Ag2TaNbO6 [#146] by PBE0 → theoretical VBM–CBM gap 4.18 eV
indium(II) sulfide (InS), 2D sheet by GGA-PBEsol → theoretical VBM–CBM gap 1.92 eV
Mg4SnSiO8 [P2/m], at 12 GPa by HSE06@PBE → theoretical VBM–CBM gap 5.60 eV
Ga7Te10 [#155], under 2 GPa pressure by HSE06@PBE → theoretical VBM–CBM gap 1.57 eV
Ba2ZrRuO6 [#225] by WC → theoretical VBM–CBM gap 0.00 eV
hafnium dioxide (HfO2) [#29] by LDA → theoretical VBM–CBM gap 4.25 eV; vs observed: HfO2 (phase not stated): band gap = 6.0 eV
TiSi3C4 [#156] by HSE03 → theoretical VBM–CBM gap 1.51 eV
ZnAl2O4 spinel [Fd-3m] by HSE03 → theoretical VBM–CBM gap 5.71 eV
ScIn3O6 [#146] by WC → theoretical VBM–CBM gap 1.88 eV
elemental rubidium (Rb) [#229] by AM05 → theoretical VBM–CBM gap 0.00 eV; vs observed: band gap = 0 eV (a metal, no gap)
lead titanium oxide (PbTiO3) [#160], +2% [0001] uniaxial strain, lateral dimensions fixed by PBEsol0 → theoretical VBM–CBM gap 4.13 eV
Heusler MnPd2Sb [#225], +0.8% uniaxial strain parallel to [001] by LDA (VWN) → theoretical VBM–CBM gap 0.00 eV